DFT results

According to DFT-HSE06, Cs$_{5}$RbBr$_{6}$ in P2/m, #10 (at the lattice parameters of Cs$_{5}$RbI$_{6}$) has a theoretical lowest direct bandgap of 4.790 eV.
At the DFT-HSE06 level, TaVNb2O10 in Cm (at 10 GPa) shows a theoretical lowest direct bandgap of 2.947 eV.
At the DFT-HSE06 level, Mg3Si2GeN6 in P31m shows a theoretical lowest direct bandgap of 2.281 eV.
At the DFT-HSE06 level, an isolated sheet of molybdenum(IV) selenide shows a theoretical lowest direct bandgap of 2.104 eV.
At the PBE0@PBE level, CdZnS$_{2}$ in P3m1, #156 (+2.4% (10$\bar{1}$0) biaxial strain, out-of-plane dimension fixed) shows a theoretical lowest direct bandgap of 2.727 eV.
At the r2SCAN+rVV10 level, TiSi$_{2}$N$_{4}$ in R3m, #160 shows a theoretical lowest direct bandgap of 1.991 eV.
At the DFT (LDA) level, SnGe$_{4}$S$_{3}$Te$_{2}$ in R3m, #160 ([1$\bar{1}$00] axis strained uniaxially by -1.5%) (remark: doubtful: the gap is so narrow that the bands may be crossed or inverted) shows a theoretical lowest direct bandgap of 0.312 eV.
Experimentally, BN (hexagonal layered, P63/mmc) has a smallest direct gap of 6.36 eV (film, 300 K, photocurrent excitation spectroscopy). According to HSE03, rock salt boron nitride has a theoretical lowest direct bandgap of 6.996 eV.
Measurements on SiO2 (P42/mnm) find an optical gap of 8.75 eV (single crystal, 290 K, optical absorption threshold). According to AM05, β-tridymite SiO2 in P63/mmc has a theoretical lowest direct bandgap of 5.638 eV.
At the HSE06@PBE level, RbLiTa$_{2}$O$_{6}$ in Amm2, #38 shows a theoretical lowest direct bandgap of 4.669 eV.
As measured, MoO3 (orthorhombic alpha-MoO3, Pnma) has a smallest direct gap of 3.2 eV (nanostructure, diffuse reflectance spectroscopy). At the optB88-vdW level, molybdic oxide-II ([010] axis strained uniaxially by -0.8%) shows a theoretical lowest direct bandgap of 2.732 eV.
At the DFT (LDA) level, strontium aluminum niobate in P4/mmm, #123 shows a theoretical lowest direct bandgap of 1.064 eV.
According to HSE06@PBE, SnSe2O6 in Pa-3 (-1.5% uniaxial strain along [001]) has a theoretical lowest direct bandgap of 4.729 eV.
According to HSEsol, Ba3Y2O6 in I4/mmm has a theoretical lowest direct bandgap of 3.994 eV.
According to DFT (LDA), phosphorus(III) iodide in R$\bar{3}$, #148 ([1$\bar{1}$00] axis strained uniaxially by -0.5%) (remark: doubtful: the k-points may have missed a band edge, or a crossing of bands) has a theoretical lowest direct bandgap of 1.814 eV.
At the GW (G0W0@LDA) level, Mg2AsCl in P3m1 shows a theoretical lowest direct bandgap of 1.972 eV.
At the RPBE level, Cs$_{6}$OCl$_{4}$ in R$\bar{3}$c, #167 (uniaxial ε_[11$\bar{2}$0] = +1.6%, ε$_{⊥}$ = 0) shows a theoretical lowest direct bandgap of 2.491 eV.
According to HSE06@PBE, Li$_{2}$TaNbO$_{6}$ in R3, #146 has a theoretical lowest direct bandgap of 5.507 eV.
At the PBE0@PBE level, Rb2K3Cl5 in C2/m (+2% biaxial strain in the (001) plane, other dimensions held) shows a theoretical lowest direct bandgap of 7.210 eV.
At the DFT (LDA) level, Li$_{8}$GeO$_{6}$ in P6$_{3}$cm, #185 ([1$\bar{1}$00] axis strained uniaxially by +4.5%) shows a theoretical lowest direct bandgap of 3.757 eV.
At the LAK level, BaZnAsF in P4/nmm shows a theoretical lowest direct bandgap of 0.797 eV.
According to HSE06@PBE, K$_{2}$TaNbO$_{6}$ in P4/mmm, #123 (P = 4 GPa) has a theoretical lowest direct bandgap of 3.904 eV.
Experiment gives MgGeN2 (Pna21) a band gap of 4.28 eV (film, optical transmittance). At the DFT (LDA) level, wurtzite-derived magnesium germanium nitride ((100) plane strained biaxially by +1%) shows a theoretical lowest direct bandgap of 2.928 eV.
Experimentally, TeI (P-1) has a band gap of 1.1 eV (300 K, thermal activation). At the GLLB-SC level, tellurium(I) iodide in Aea2, #41 shows a theoretical lowest direct bandgap of 1.836 eV.
At the DFT-PBE level, GeSi2O6 in C222 (at 3 GPa) shows a theoretical lowest direct bandgap of 4.500 eV.
At the rev-vdW-DF2 level, GeSb$_{2}$Se$_{4}$ in R3m, #160 shows a theoretical lowest direct bandgap of 0.323 eV.
In experiments on In0.5Ga0.5N (alloy, wurtzite, P63mc), the band gap is 1.75 eV (film, 295 K, optical absorption). According to GW (G0W0@LDA), InGaN$_{2}$ in P3m1, #156 has a theoretical lowest direct bandgap of 0.820 eV.
According to DFT-PBE, PbTi2SiO6 in P4/mmm has a theoretical lowest direct bandgap of 1.574 eV.
At the revPBE level, GaAl$_{2}$PAs$_{2}$ in I$\bar{4}$m2, #119 (P = 2 GPa) shows a theoretical lowest direct bandgap of 1.537 eV.
At the DFT-PBEsol level, an isolated sheet of stannic selenide shows a theoretical lowest direct bandgap of 1.097 eV.
In the lab, unstrained CuInTe2 (I-42d) shows a band gap of 0.96 eV (approximate). According to PBE+D3(BJ), chalcopyrite copper indium ditelluride ((100) plane strained biaxially by -0.75%) (remark: doubtful: the gap is so narrow that the bands may be crossed or inverted) has a theoretical lowest direct bandgap of 0.092 eV.
At the DFT-PBEsol level, an isolated sheet of Sb$_{4}$S$_{3}$SeTe$_{2}$ shows a theoretical lowest direct bandgap of 0.977 eV.